Crystal, Symmetry, System, Method, Remark, Result, experiment
monoclinic In3GaAl2Sb5P, Cm, -, MS0, -, cell volume per atom 30.4 Å3/atom, -
monoclinic La2Cu2Au3, C2/m, with the lattice vectors of La2Pd2Au3, DFT-PBEsol, -, mean density of states in a window of roughly ±0.2 eV centred on EF 0.661 states/eV per atom, -
1T-NbTe2, P-3m1, -, PBEsol+DMFT, -, computed Eg 0.00 eV, "NbTe2 (C2/m): band gap 0 eV (a metal, no gap)"
tetragonal Zr6FeNi, I4/mmm, -, optPBE-vdW, -, magnetic moment 0.06 μ_B/atom, -
trigonal ScCsSe2O8, P-3m1, -, MACE-MPA-0 (machine-learned potential), without LO-TO splitting, highest phonon wavenumber at q = 0 (without LO–TO splitting) 905 cm-1, -
trigonal AgAuNiSn, P3m1, -, DFT-r2SCAN, -, heat of formation 0.20 eV per atom, -
orthorhombic CaZrO3, Amm2, with the lattice vectors of PbZrO3, WC, -, computed direct band gap 3.960 eV, -
orthorhombic Sr2AuSn, Amm2, -, mBEEF, -, heat of formation -0.74 eV per atom, -
cytosine monohydrate (C4H7N3O2), -, -, SevenNet-0+D3(BJ) (machine-learned potential), -, cell volume per atom 8.9 Å3/atom, "volume 8.75 Å³/atom (100 K, diffraction)"
tetragonal Ti4AuAl3, P4/mmm, with the lattice vectors of Ti4AuIn3, rev-vdW-DF2, -, mean density of states in a window of roughly ±0.2 eV centred on EF 1.069 states/eV per atom, -
orthorhombic BaAg2, Cmmm, -, DFT-PBEsol, -, ρ_calc 6.924 g cm⁻³; average nearest-neighbor distance ⟨dNN⟩ 3.009 angstrom; lattice constant a 4.797 angstrom; lattice parameter b 8.309 angstrom; length of lattice vector c 4.248 angstrom; mean Ag-site bond distance (CN = 4) 2.950 angstrom, -
triclinic C16H14IN3S2, P1, at 6 GPa, r2SCAN+D3(BJ)-ATM, -, CBM effective mass 2.14 m₀, -
SnSbSe2, P21/m, -, DFT (LDA), -, mean density of states in a window of roughly ±0.2 eV centred on EF 0.172 states/eV per atom, -
CrRh2Te4, C2/m, "-3% biaxial strain in the (100) plane, other dimensions held", DFT-r2SCAN, -, mean density of states in a window of roughly ±0.2 eV centred on EF 0.502 states/eV per atom; spin polarization around the Fermi energy -20.98 %; largest on-site spin moment 3.114 μB, -
rhombohedral ordered Ga0.625Al0.375As, R3m, "R3m ordering, 25% unlike pairs", WC, doubtful: it includes the strain energy of another functional's geometry, energy difference ΔE with respect to the R3m arrangement having 38% dissimilar-atom pairs 0.010 meV/atom, -
α-cristobalite GeO2, P4_12_12, -2.4% strain applied along the [110] axis, DFT (LDA), -, cell volume per atom 13.6 Å3/atom, unstrained GeO2 (P42/mnm): volume 9.20 Å³/atom (diffraction)
21R-SiC, -, at 8 GPa, DFT-r2SCAN, -, CBM effective mass 0.48 m₀, "SiC (α, P63mc) at ambient pressure: electron mass 0.6 m_e (averaged effective mass)"
C4N5S3, P-1, at 4 GPa, DFT-r2SCAN, -, mean density of states in a window of roughly ±0.4 eV centred on EF 0.147 states/eV per atom, -
WRu3CoSi5, P4mm, -, DFT-r2SCAN, -, cell volume per atom 12.3 Å3/atom, -
rhombohedral RbIBr2, R-3m, -, r2SCANh+SOC, -, computed Eg 2.72 eV, -
ZnMn2SnO6, R3, spins alternating (0001) planes, PBEsol+U, doubtful: it includes the strain energy of another functional's geometry, energy difference ΔE with respect to the ferromagnetically initialised state 84.44 meV per Mn atom, -
Cu2BiSbS2H4, Amm2, -, DFT-r2SCAN, -, reflectance (589 nm) 47.27 %; real refractive index (589 nm) 4.631; imaginary part of the refractive index at 589 nm 1.850; real refractive index (193 nm) 1.458; imaginary part of the refractive index at 193 nm 1.854, -
orthorhombic PbTe, Cmcm, -, r2SCAN+rVV10, doubtful, hole effective mass mh* harmonically averaged over directions 0.177 m₀, "PbTe (halite, Fm-3m): hole mass 0.14 m_e (density-of-states)"
CuMo8, I4/mmm, -, DFT-PBEsol, without LO-TO splitting, highest phonon wavenumber at q = 0 (without LO–TO splitting) 254 cm-1, -